Computed values

Ta<sub>2</sub>Mn<sub>3</sub>Al [P4/mmm], under biaxial strain of -3.6% in the (110) plane | optB86b-vdW | net spin moment 0.3 μB/atom
Co<sub>3</sub>Sn<sub>2</sub>Sb [P4/mmm] | DFT-PBEsol | net spin moment 0.2 μB/atom
HfZr<sub>5</sub>Ti<sub>4</sub>Mn<sub>6</sub> [Amm2] | DFT-PBE | net spin moment 0.3 μB/atom
NiGaSi<sub>2</sub>O<sub>6</sub> [R3], R3-type order, 50% pairs of dissimilar atoms | DFT-r2SCAN | net spin moment 0.2 μB/atom
Ti<sub>2</sub>AgAl<sub>3</sub> [P6<sub>3</sub>/mmc] | optB86b-vdW+SOC | net spin moment 0.2 μB/atom
TiMnSe<sub>4</sub> [P2/m] | DFT-HSE06 | net spin moment 0.5 μB/atom
CoRu2Pd [P4/mmm] | TASK (remark: doubtful) | net spin moment 0.9 μB/atom
WCo<sub>7</sub> [I4/mmm] | DFT-r2SCAN | net spin moment 1.2 μB/atom
Mn<sub>3</sub>CoNi<sub>4</sub> [P4/mmm] | DFT-PBEsol | net spin moment 1.0 μB/atom
OsS2Br12 [C2/m] | r²SCAN+rVV10 | net spin moment 0.1 μB/atom
Ti<sub>5</sub>Co<sub>4</sub>Al [P4/mmm] | DFT-r2SCAN (remark: doubtful: it relaxed to a cell whose proportions differ from the given one's by over 8%) | net spin moment 0.5 μB/atom
CeTeF [P63/mmc] | DFT (LDA) | net spin moment 0.3 μB/atom
MnBPb [P2<sub>1</sub>/m] | DFT-r2SCAN | net spin moment 1.2 μB/atom
Co<sub>4</sub>N [Pm-3m], under biaxial strain of +0.75% in the (001) plane | GAM | net spin moment 1.4 μB/atom
Fe<sub>7</sub>Co<sub>5</sub>PtNi [P4mm] | revTPSS | net spin moment 2.2 μB/atom
Sr<sub>2</sub>NiO<sub>4</sub> [I4/mmm], opposite spins on successive (110) layers | DFT-r2SCAN | net spin moment 0.0 μB/atom
MnCoFe<sub>6</sub>Pt<sub>2</sub>Ni<sub>6</sub> [Cm] | HISS | net spin moment 1.9 μB/atom
Ti<sub>2</sub>Ir<sub>2</sub>Co<sub>2</sub>ZnGa [P-4m2] | OFR2 | net spin moment 0.1 μB/atom
Ba<sub>2</sub>MnGa<sub>2</sub>O<sub>6</sub> [R-3m], pressurized to 5 GPa | DFT-r2SCAN | net spin moment 0.3 μB/atom
Hf<sub>2</sub>Co<sub>6</sub>B [Fm-3m] | vdW-DF2 | net spin moment 0.3 μB/atom
RhCuF6 [Cm] | rVV10 (remark: doubtful) | net spin moment 0.1 μB/atom
YUO4 [P4/mmm], +1.6% biaxial strain in the (001) plane | PBEsol+U+SOC | net spin moment 0.1 μB/atom
L21 FeCo<sub>2</sub>Ge, (001) in-plane biaxial strain of +2%, no out-of-plane cell relaxation | DFT-r2SCAN | net spin moment 1.5 μB/atom [measured: unstrained FeCo2Ge (L2_1, Fm-3m): saturation moment per atom = 1.43 μB]
L12-ordered CoPt<sub>3</sub>, parallel spin alignment | MS0 | net spin moment 0.8 μB/atom [measured: Co0.25Pt0.75 (Pm-3m): saturation moment per atom = 0.7 μB]